Calculated properties

With PET-MAD-S 1.6 (machine-learned potential), we obtain for rocksalt MgS (#225) (at a pressure of 15 GPa) a V/N of 15 Å³ per atom. Experimentally, MgS (Fm-3m) at ambient pressure has a volume of 17.61 Å³/atom (diffraction). Calculations on CsCl-type RuSc with DFT-LDA yield a V/N of 15 Å³ per atom. Experimentally, it has a volume of 16.43 Å³/atom (diffraction). With PW91, we obtain for cubic ScN (+0.8% [110] uniaxial strain) a V/N of 12 Å³ per atom. When unstrained ScN (Fm-3m) is measured, the volume is 11.39 Å³/atom (diffraction). With rev-vdW-DF2, we obtain for FeAs2 (Pnnm) a V/N of 15 Å³ per atom. When it is measured, the volume is 15.23 Å³/atom (diffraction).